r2SCAN gives rhombohedral AgBiSe2 (R-3m) an a-axis lattice constant of 4.170 Å, a unit-cell edge length c of 19.80 Å, a density of 7.935 g cm⁻³ and a mean NN distance of 2.897 Å. In experiments on it, a = 4.165, c = 19.793 Å (diffraction). In experiments on AgBiSe2 (P-3m1), the density is 7.95 g/cm³ (300 K, X-ray density). HISS gives LaCoGe (P4/nmm) (spins alternating (001) planes) (remark: doubtful: it includes the strain energy of another functional's geometry) a ΔE vs. the FM-initialized calculation of -5.44 meV per Co atom. optB88-vdW gives La₂MgTe₄ (#166) a volume per atom of 35.8 Å3/atom. rev-vdW-DF2 gives TiSe2 (P63mc) (+1.6% biaxial strain in the (0001) plane) a strain energy per atom of 3.531 meV per atom and a half-trace of the in-plane stress tensor (compression negative) of 1.818 GPa. DD-PBE0 predicts that SrCaZr2O6 (P4/mmm) has a calculated band gap of 5.28 eV. LDA predicts that O₆Ta₂V (#136) (+3% (001) biaxial strain) (remark: not the ground state) has a largest single-site spin moment (m_max) of 2.358 μB. HSE06 predicts that zinc metagermanate (ZnGeO₃) (#167) has a calculated band gap of 3.83 eV. SOGGA predicts that AgZn5 (Cmmm) has a volume per atom of 14.2 Å3/atom.